When Ag<sub>2</sub>CoAl<sub>3</sub> intermetallic (P3m1) is calculated with PBEsol, the V/N is 15.0 Å^3/atom.
When Hf<sub>2</sub>Mn<sub>4</sub>Al<sub>3</sub> intermetallic (P-3m1) is calculated with MN15-L, the density of states N(E) averaged over approximately E<sub>F</sub> ± 0.2 eV is 0.685 states/eV per atom, the spin polarization near E<sub>F</sub> is -43.03 % and the largest local magnetic moment (spin contribution) is 3.495 Bohr magnetons.
When Al<sub>2</sub>SiO<sub>5</sub> (Pnnm) is calculated with PET-OMat-S (machine-learned potential), the V/N is 11.0 Å^3/atom. When it is measured, the volume is 10.69 Å³/atom (diffraction).
When ordered Mg<sub>0.5</sub>Zn<sub>0.5</sub>O (I-42d) (+0.75% equibiaxial strain in (001)) is calculated with DD-RSH-CAM, the theoretical minimum direct band gap is 5.304 eV. Measurements on Mg0.5Zn0.5O (alloy, P63mc) find a band gap of 4.5 eV (film).
We ran GW (G0W0 from r²SCAN) on ε-bismuth oxide (uniaxial strain ∥ [100]: -1%) and found that its threshold energy for strong absorption (10 per micrometer) is 4.065 eV, its reflectance (589 nm) is 16.13 %, its refractive index at a wavelength of 589 nm is 2.342, its extinction coefficient κ (λ = 589 nm) is 0.000, its refractive index at a wavelength of 193 nm is 2.421 and its extinction coefficient κ (λ = 193 nm) is 1.571. In experiments on unstrained Bi2O3 (α (bismite), P21/c), the refractive index is 2.42 (at 589 nm).
We ran MACE-MPA-0 (machine-learned potential) on NdBiSbO<sub>4</sub>Br (I4/mmm) and found that its bulk modulus B is 76 GPa.
When the cesium mercury scandium fluoride CsHgScF<sub>6</sub> (P312) is calculated with SCAN0, the theoretical minimum direct band gap is 6.448 eV.
When rhombohedral LaAlO3 (R-3c) is calculated with TASK, the theoretical band gap E<sub>g</sub> is 5.22 eV. In the lab, LaAlO3 (R-3c) shows a band gap of 5.6 eV (perovskite).
We ran LDA on Co<sub>6</sub>PdCu intermetallic (Pmm2) and found that its density of states N(E) averaged over approximately E<sub>F</sub> ± 0.2 eV is 0.984 states/eV per atom, its spin polarization near E<sub>F</sub> is -64.97 % and its largest local magnetic moment (spin contribution) is 1.596 Bohr magnetons.
We ran PBEsol on the calcium iron iridium germanide CaFeIrGe<sub>2</sub> (F222) (I-4m2 ordered phase) (remark: doubtful: it relaxed to a cell whose proportions differ from the given one's by over 8%) and found that its theoretical band gap E<sub>g</sub> is 0.00 eV.
We ran PBEsol on the sodium iridium sulfide Na<sub>4</sub>IrS<sub>4</sub> (C2/m) (remark: not the ground state) and found that its enthalpy of formation is -0.64 eV/atom.
We ran r2SCAN on MgCd2ZnS4 (P-42m) and found that its θ<sub>D</sub> from elastic constants is 273.4 K.